{"formula": "Mn5CoPd3Pt", "sg": "P4mm", "xc": "GGA-PBEsol", "density of states within about 0.2 eV of the Fermi level [states/eV per atom]": 0.511, "spin polarisation near the Fermi level [%]": 12.10, "largest spin moment on one atom [μB]": 3.932}
{"formula": "IrSn2", "sg": "Fm-3m", "case": "(110)-plane biaxial strain: +0.75%", "xc": "MS1", "density of states within about 0.2 eV of the Fermi level [states/eV per atom]": 0.414, "mean Fermi velocity [10⁵ m/s]": 7.775, "energy relative to the unstrained cell [meV/atom]": 1.021, "mean in-plane stress, positive in tension [GPa]": 1.303}
{"formula": "MnFe3Al2", "sg": "Cmmm", "case": "8 GPa", "xc": "TASK", "density of states within about 0.2 eV of the Fermi level [states/eV per atom]": 0.902, "spin polarisation near the Fermi level [%]": -46.65, "largest spin moment on one atom [μB]": 2.703}
{"formula": "Zr3SnN", "sg": "Cmcm", "xc": "HISS", "density of states within about 0.2 eV of the Fermi level [states/eV per atom]": 0.344}
{"formula": "AlB4NP4", "sg": "R3m", "case": "5 GPa", "xc": "r²SCAN", "density of states within about 0.2 eV of the Fermi level [states/eV per atom]": 0.151}
{"formula": "HfNi4Li", "sg": "F-43m", "xc": "TM", "density of states within about 0.2 eV of the Fermi level [states/eV per atom]": 0.831}
{"formula": "ordered In0.5Al0.5Te", "sg": "R3m", "xc": "LDA", "density of states within about 0.2 eV of the Fermi level [states/eV per atom]": 0.220, "mean Fermi velocity [10⁵ m/s]": 5.669}
{"formula": "Bi3S4", "sg": "C2/m", "xc": "r2SCAN+rVV10", "density of states within about 0.2 eV of the Fermi level [states/eV per atom]": 0.257}
{"formula": "Hf2ScN", "sg": "P63/mmc", "case": "biaxially strained by +3% in the (10-10) plane, cell otherwise fixed", "xc": "GGA-PBEsol", "density of states within about 0.2 eV of the Fermi level [states/eV per atom]": 1.116, "energy relative to the unstrained cell [meV/atom]": 27.00, "mean in-plane stress, positive in tension [GPa]": 7.947}
{"formula": "ScRuZn5", "sg": "P4/mmm", "case": "(001)-plane biaxial strain: +1.2%", "xc": "GGA-PBEsol", "density of states within about 0.2 eV of the Fermi level [states/eV per atom]": 0.610, "energy relative to the unstrained cell [meV/atom]": 0.879, "mean in-plane stress, positive in tension [GPa]": 0.677}
{"formula": "CdZr3Se", "sg": "Cmcm", "xc": "r²SCAN", "density of states within about 0.2 eV of the Fermi level [states/eV per atom]": 0.775, "shear modulus (Hill average) [GPa]": 39.17, "Young's modulus (Hill average) [GPa]": 104.3, "Poisson's ratio (Hill average)": 0.331, "longitudinal speed of sound in a polycrystal [km/s]": 4.733, "transverse speed of sound in a polycrystal [km/s]": 2.380}
{"formula": "CrAg3", "sg": "Pm-3m", "xc": "LDA", "density of states within about 0.2 eV of the Fermi level [states/eV per atom]": 0.391, "mean Fermi velocity [10⁵ m/s]": 6.278, "spin polarisation near the Fermi level [%]": -17.47, "largest spin moment on one atom [μB]": 3.456}
{"formula": "CrMn2Co", "sg": "Fm-3m", "xc": "rSCAN", "remark": "doubtful: the run may have ended in a false, metastable or unconverged electronic or spin state", "density of states within about 0.2 eV of the Fermi level [states/eV per atom]": 1.140, "mean Fermi velocity [10⁵ m/s]": 1.941, "spin polarisation near the Fermi level [%]": 62.81, "largest spin moment on one atom [μB]": 3.390}
{"formula": "Hf5Zn3", "sg": "P4/mmm", "case": "biaxially strained by -3% in the (001) plane, cell otherwise fixed", "xc": "OFR2", "remark": "doubtful: the k-mesh, or the interpolation on it, may be too coarse", "density of states within about 0.2 eV of the Fermi level [states/eV per atom]": 0.592}
{"formula": "Hf2TiSe3Te3", "sg": "P3m1", "xc": "LDA+SOC", "remark": "doubtful: the average over energy may be far from the value at the Fermi level itself, and can even change the other way", "density of states within about 0.2 eV of the Fermi level [states/eV per atom]": 0.321}
{"formula": "Cr3VAl4", "sg": "P4/mmm", "xc": "r²SCAN", "density of states within about 0.2 eV of the Fermi level [states/eV per atom]": 0.500, "spin polarisation near the Fermi level [%]": 23.69, "largest spin moment on one atom [μB]": 2.888}
{"formula": "CaRu2BPb2", "sg": "P4/mmm", "case": "lattice parameters set to CaRu2BGe2 values", "xc": "HSE", "density of states within about 0.2 eV of the Fermi level [states/eV per atom]": 0.266}
{"formula": "MgDy2S3", "sg": "P-3m1", "xc": "HSE", "density of states within about 0.2 eV of the Fermi level [states/eV per atom]": 0.670, "spin polarisation near the Fermi level [%]": -81.37, "largest spin moment on one atom [μB]": 4.173}
{"formula": "CaCu2Sn2", "sg": "I4/mmm", "xc": "HSE", "density of states within about 0.2 eV of the Fermi level [states/eV per atom]": 0.280}
{"formula": "ScInGaNiO6", "sg": "R3", "xc": "GGA-PBEsol", "density of states within about 0.2 eV of the Fermi level [states/eV per atom]": 0.448, "spin polarisation near the Fermi level [%]": 100, "largest spin moment on one atom [μB]": 0.757}
{"formula": "Hf2MoCd", "sg": "P4/mmm", "xc": "revTPSS", "density of states within about 0.2 eV of the Fermi level [states/eV per atom]": 0.744, "mean Fermi velocity [10⁵ m/s]": 3.832}
{"formula": "MnCo2Ge", "sg": "Fm-3m", "measured": "ordered moment 3.25 μB (for Mn, XMCD)", "xc": "TM", "density of states within about 0.2 eV of the Fermi level [states/eV per atom]": 0.324, "mean Fermi velocity [10⁵ m/s]": 4.980, "spin polarisation near the Fermi level [%]": 98.95, "largest spin moment on one atom [μB]": 3.017}
{"formula": "EuZnIn", "sg": "Imm2", "case": "(001)-plane biaxial strain: +0.8%", "xc": "r²SCAN", "density of states within about 0.2 eV of the Fermi level [states/eV per atom]": 1.018, "spin polarisation near the Fermi level [%]": 71.39, "largest spin moment on one atom [μB]": 6.960, "energy relative to the unstrained cell [meV/atom]": 0.845, "mean in-plane stress, positive in tension [GPa]": 0.679}
{"formula": "La6In2AlGe", "sg": "F222", "xc": "HSE12", "density of states within about 0.2 eV of the Fermi level [states/eV per atom]": 0.511}
{"formula": "HfIrNi", "sg": "Cmcm", "xc": "r²SCAN", "density of states within about 0.2 eV of the Fermi level [states/eV per atom]": 0.670, "shear modulus (Hill average) [GPa]": 71.00, "Young's modulus (Hill average) [GPa]": 192.0, "Poisson's ratio (Hill average)": 0.352, "longitudinal speed of sound in a polycrystal [km/s]": 4.516, "transverse speed of sound in a polycrystal [km/s]": 2.158}
{"formula": "Sc3S2", "sg": "R-3m", "case": "(10-10)-plane biaxial strain: -4.5%", "xc": "LDA", "density of states within about 0.2 eV of the Fermi level [states/eV per atom]": 0.909}
{"formula": "TiNi6Al", "sg": "Pmm2", "xc": "GGA-PBEsol", "density of states within about 0.2 eV of the Fermi level [states/eV per atom]": 0.805}
{"formula": "TiV5W2", "sg": "I4/mmm", "xc": "HSE", "density of states within about 0.2 eV of the Fermi level [states/eV per atom]": 1.029}
{"formula": "Ta2RuPt", "sg": "Cmmm", "case": "+0.8% uniaxial strain along [001]", "xc": "r²SCAN", "density of states within about 0.2 eV of the Fermi level [states/eV per atom]": 0.503, "energy relative to the unstrained cell [meV/atom]": 0.620, "uniaxial stress, positive in tension [GPa]": 1.591}
{"formula": "MoPt5Cu4", "sg": "P4/mmm", "case": "(001)-plane biaxial strain: +1%", "xc": "r²SCAN", "density of states within about 0.2 eV of the Fermi level [states/eV per atom]": 0.708, "energy relative to the unstrained cell [meV/atom]": 1.780, "mean in-plane stress, positive in tension [GPa]": 1.937}
{"formula": "HfZrNbN2", "sg": "R3m", "xc": "r²SCAN", "density of states within about 0.2 eV of the Fermi level [states/eV per atom]": 0.351}
{"formula": "Ta4SnC2As", "sg": "P-6m2", "xc": "GGA-PBEsol", "density of states within about 0.2 eV of the Fermi level [states/eV per atom]": 0.403, "shear modulus (Hill average) [GPa]": 97.88, "Young's modulus (Hill average) [GPa]": 253.3, "elastic constant C11 [GPa]": 307.6, "elastic constant C12 [GPa]": 109.4, "elastic constant C13 [GPa]": 179.0}